Simulation summary

rock-salt AgCl (Fm3̄m, No. 225) / PET-MAD-S 1.6+D3(BJ) (machine-learned potential) / atomic volume: 20.9 Å3/atom [experiment: volume 21.33 Å³/atom (diffraction)]
Mo2S2TeSe (R3m), 2 + 2 superlattice / PET-OMat-S+D3(BJ) (machine-learned potential) / modulus of rigidity (Hill average): 36.19 GPa / aggregate Young's modulus Y (VRH): 89.96 GPa / elastic tensor component C11: 180.2 GPa / elastic tensor component C12: 55.85 GPa / elastic tensor component C13: 21.36 GPa / elastic tensor component C33: 58.44 GPa
cubic Y₄SbBi₃ (Pm3̄m, No. 221) / rVV10 (remark: doubtful: it includes the strain energy of another functional's geometry) / formation energy: -0.95 eV atom⁻¹
PtSe2, sheet, two layers, parallel, Se over Se / r²SCAN+rVV10 / electron affinity (EA): 4.56 eV
monoclinic W₃Re (P2/m, No. 10) / PET-OMAD-S (machine-learned potential) / atomic volume: 15.4 Å3/atom
SnGeTe2 (R3m), 4 + 4 superlattice / PBEsol (remark: doubtful: the gap is so narrow that the bands may be crossed or inverted) / computed E_gap: 0.05 eV
NbNI, ultrathin sheet / PBE+D3(BJ) / formation energy: -0.37 eV atom⁻¹
trigonal FeCo₂Ni (P3m1, No. 156) / SevenNet-0 (machine-learned potential) / elastic tensor component C44: 75.03 GPa / Hill-averaged Poisson ratio: 0.304 / vL (polycrystal): 5.692 km s⁻¹ / transverse elastic wave velocity in the polycrystal: 3.020 km s⁻¹ / elastic-constant Debye temperature TD: 461.1 K
WSTe, sheet, two layers, parallel, S over W / HSE06 / computed E_gap: 0.49 eV
wurtzite ZnSe / r2SCAN / conduction-band effective mass: 0.13 m0 [experiment: ZnSe (F-43m): electron mass 0.13 m_e]
MoS₂, ultrathin sheet, bilayer, 180° twist, S on top of S / LDA / electron affinity (EA): 4.19 eV
Ga3AsSb2 (P3m1) / r2SCAN / atomic volume: 26.8 Å3/atom